CsGaCl4 (Pnma): calculated and measured properties

Volume
- measured: 31.91 Å³/atom (diffraction)
- measured: 32.73 Å³/atom (diffraction)
- calculated, r2SCAN+rVV10: 31.37 Å³/atom
- calculated, r²SCAN: 33.26 Å³/atom